DFT-PBEsol run on Ta3BiN4O4 (Cm, no. 8) finished: theoretical bandgap energy = 1.2 eV
WC run on In3P2Sb (I-4m2, no. 119), pressurized to 3 GPa (remark: doubtful: the gap is so narrow that the bands may be crossed or inverted) finished: theoretical bandgap energy = 0.1 eV
r2SCANh run on SrPbAsI (R3m) finished: theoretical bandgap energy = 2.0 eV
DFT-HSE06 run on tin diselenide, nanosheet, at the lattice parameters of SnS2 finished: theoretical bandgap energy = 1.2 eV
DFT-PBEsol run on HfNi3 (P6_3/mmc, no. 194) finished: theoretical bandgap energy = 0.0 eV
PBE0 run on Al4TeSe2S (P3m1), +1.5% biaxial strain in the (0001) plane finished: theoretical bandgap energy = 2.3 eV
DFT-PBE run on NaInS2 (R-3m, no. 166), at the lattice parameters of NaBiS2 finished: theoretical bandgap energy = 1.1 eV [experiment: unstrained NaInS2 (R-3m): band gap = 2.3 eV]
PBEsol0 run on GeSi5 (P3m1, no. 156), pressurized to 1 GPa finished: theoretical bandgap energy = 1.7 eV
HSE06@PBE run on In2GaP3 (Imm2, no. 44), +1.5% strain along [100], no Poisson relaxation finished: theoretical bandgap energy = 1.7 eV
TPSS run on MgZnPI, nanosheet finished: theoretical bandgap energy = 0.9 eV
DFT-r2SCAN run on PtAgCu2 (P2, no. 3) finished: theoretical bandgap energy = 0.0 eV
optB88-vdW run on HfPtS4 (P2/m), -2.4% biaxial strain in the (100) plane finished: theoretical bandgap energy = 0.6 eV
PBE+U run on magnesium diboride (P6/mmm, no. 191), at the lattice parameters of HoB2 finished: theoretical bandgap energy = 0.0 eV [experiment: unstrained MgB2 (phase not stated): band gap = 0 eV (a metal, no gap)]
HSE06@PBE run on wurtzite gallium arsenide, under biaxial strain of -2% in the (10-10) plane finished: theoretical bandgap energy = 1.2 eV [experiment: unstrained GaAs (phase not stated): band gap = 1.4 eV (n+ layer, rounded value)]
LAK run on ordered ZnSe0.5Te0.5 (Pm, no. 6), Pm configuration, 56% heteroatomic pairs finished: theoretical bandgap energy = 1.9 eV [experiment: ZnSe0.5Te0.5 (alloy, F-43m): band gap = 2.3 eV]
DFT-r2SCAN run on In2Ga2SbP3 (Cmm2, no. 35) finished: theoretical bandgap energy = 0.4 eV
DFT-PBEsol run on BeGeS3 (R3m, no. 160), under biaxial strain of -2.4% in the (0001) plane finished: theoretical bandgap energy = 0.5 eV
rev-vdW-DF2 run on Zr2SSe3 (P3m1), on the lattice of Sn2SSe3 finished: theoretical bandgap energy = 0.5 eV
WC run on pyrite-type ruthenium ditelluride (remark: doubtful: the gap is so narrow that the bands may be crossed or inverted) finished: theoretical bandgap energy = 0.1 eV [experiment: band gap = 0.39 eV (single crystal, optical absorption)]
DFT-PBEsol run on ZnGaPS (R3m), -1.5% biaxial strain in the (0001) plane, other dimensions held finished: theoretical bandgap energy = 1.7 eV
DFT-PBEsol run on Ta3VO10 (Amm2), -0.8% biaxial strain in the (001) plane finished: theoretical bandgap energy = 2.0 eV
DFT-PBE run on Sr2Ag5Zn5 (P6mm, no. 183), under biaxial strain of +1.5% in the (0001) plane finished: theoretical bandgap energy = 0.0 eV
HSE06@PBE run on ordered Mg0.75Zn0.25O (Cmmm, no. 65), +1% [100] uniaxial strain finished: theoretical bandgap energy = 4.9 eV
WC run on SnSi5C2Ge4 (Pm, no. 6), under biaxial strain of -1.5% in the (001) plane finished: theoretical bandgap energy = 0.0 eV
GFN1-xTB (tight binding) run on ordered W0.75Mo0.25Se2 (Pmm2, no. 25), +3% strain along [010], no Poisson relaxation finished: theoretical bandgap energy = 1.4 eV
GW (G₀W₀@PBE) run on ordered InP0.5As0.5 (P-4m2, no. 115) finished: theoretical bandgap energy = 0.6 eV
HSE06@PBE run on LuInSi2O7 (C2, no. 5) finished: theoretical bandgap energy = 5.1 eV
SCAN run on SnGe2SiO8 (Cmmm), -1.5% uniaxial strain along [100] finished: theoretical bandgap energy = 2.5 eV
HSE06@PBE run on Na2TaNbO6 (P4/mmm, no. 123), under +2.25% shear between [001] and [100] finished: theoretical bandgap energy = 3.6 eV
DFT-PBE run on Y2Sc3InP6 (Cm, no. 8) finished: theoretical bandgap energy = 0.0 eV
HSE06@PBE run on ordered GaSe0.875S0.125 (P3m1, no. 156), under biaxial strain of -1.2% in the (0001) plane finished: theoretical bandgap energy = 1.8 eV
HSE06@PBE run on Al6PAs3Sb2 (Pmm2), +2.4% uniaxial strain along [010], other dimensions held finished: theoretical bandgap energy = 1.3 eV